DFT results

[PBEsol] Bi3SbTl4 (#215): mean atomic volume = 39.4 Å³ per atom
[r2SCAN] Ir2Rh2Cu (Cm), at 10 GPa: mean atomic volume = 13.1 Å³ per atom
[PET-OMAD-S+D3(BJ) (machine-learned potential)] β-O2Pt: mean atomic volume = 10.4 Å³ per atom
[MACE-MPA-0 (machine-learned potential)] CuO3Ta (#12): mean atomic volume = 14.6 Å³ per atom
[MS2] GeNbRh (#216): mean atomic volume = 17.3 Å³ per atom
[PBEsol] AlCuS2 (#194), +2.4% uniaxial strain along [11-20]: mean atomic volume = 18.5 Å³ per atom; vs experimental value: unstrained AlCuS2 (I-42d): volume 18.38 Å³/atom (diffraction)
[PET-MAD-S 1.6 (machine-learned potential)] HfLa2O7Zr (#8): mean atomic volume = 18.0 Å³ per atom
[r2SCAN+D3(BJ)] AlCs2ScTe4 (#5): mean atomic volume = 42.1 Å³ per atom
[rVV10] H2HgF4 (C2/m): mean atomic volume = 11.9 Å³ per atom
[PBEsol] Co2NiY3 (#123): mean atomic volume = 18.1 Å³ per atom
[r2SCAN] Pt2CuAl (Fm-3m): mean atomic volume = 13.8 Å³ per atom
[PBEsol] ordered AlP0.5Sb0.5 (#115), +2% biaxial strain in the (110) plane: mean atomic volume = 24.9 Å³ per atom
[HSE06] Al3Co2Ru (#123): mean atomic volume = 11.9 Å³ per atom
[PBEsol] otavite (CdCO3) (R-3c), at 3 GPa: mean atomic volume = 11.2 Å³ per atom; vs experimental value: CdCO3 (R-3c) at ambient pressure: volume 11.39 Å³/atom (diffraction)
[PBEsol] HgLaS2 (#51): mean atomic volume = 24.1 Å³ per atom
[PBEsol] Y2ZrN3 (P-3m1), at 12 GPa: mean atomic volume = 12.6 Å³ per atom